Formula, Symmetry, Case, Functional, Remark, Result, observed
δ′-niobium nitride, -, -, PET-OMAD-S (machine-learned potential), -, G_Hill 171.6 GPa; Young's modulus (Voigt–Reuss–Hill average) 430.9 GPa; c11 504.8 GPa; c12 194.7 GPa; c13 178.5 GPa; c33 534.9 GPa, "NbN (hexagonal epsilon, P63/mmc): Young's modulus = 510 GPa (ceramic, 300 K, ultrasonic measurements); NbN (phase not stated): shear modulus = 156 GPa (isotropic average)"
MoB (molybdenum monoboride), No. 141, +1% strain applied along the [110] axis, GGA-PBEsol, -, a-axis length 3.118 Å; unit-cell edge length c 16.85 Å; mass density 8.661 g/cm3; average nearest-neighbor distance ⟨d_NN⟩ 2.084 Å; distance from molybdenum to the closest atom in its first coordination shell 2.300 Å; longest Mo–X distance (X = first-shell neighbor) 2.486 Å, "unstrained MoB (tetragonal, I41/amd): a = 3.1, c = 16.97 Å; unstrained MoB (α, I41/amd): density = 8.8 g/cm³"
PbCdSeTe, R3m, -, r²SCAN, -, a-axis length 4.329 Å; unit-cell edge length c 21.20 Å; mass density 7.619 g/cm3; average nearest-neighbor distance ⟨d_NN⟩ 2.986 Å; distance from selenium to the closest atom in its first coordination shell 2.898 Å; longest Se–X distance (X = first-shell neighbor) 3.103 Å, -
Ru6Ge2Si, P-6, -, PW91, -, atomic volume 14.3 Å^3/atom, -
In2NP, No. 187, -, PBE+D3(BJ), doubtful, DOS within ~0.2 eV of E_F 0.187 states/eV per atom, -
ReMo2S5Se, -, "2D slab, -0.8% equibiaxial in-plane strain", DFT-LDA, doubtful, DOS within ~0.2 eV of E_F 0.564 states/eV per atom, -
monoclinic indium tantalate, -, -, GGA-PBE, without LO-TO splitting, highest phonon wavenumber at q = 0 (without LO–TO splitting) 779 cm-1, "highest zone-centre phonon = 829 cm⁻¹ (powder, Raman scattering)"
NiRuSi4, No. 123, -, GGA-PBEsol, -, atomic volume 13.9 Å^3/atom, -
CoNiAl2, P4/mmm, -, LDA (VWN), -, magnetization M 0.05 Bohr magnetons per atom, -
Al2Fe2V2O9, No. 3, -, r²SCAN, -, magnetization M 0.00 Bohr magnetons per atom, -
LuY2LaO6, No. 156, -, HSEsol, -, computed minimum vertical band gap 5.680 eV, -
CrMnSeTe, P3m1, on the lattice of CrFeSeTe, PW91, -, DOS within ~0.2 eV of E_F 0.852 states/eV per atom; average Fermi velocity 2.656 10⁵ m/s; spin polarization around the Fermi energy -14.55 %; maximum local spin moment 3.097 μB, -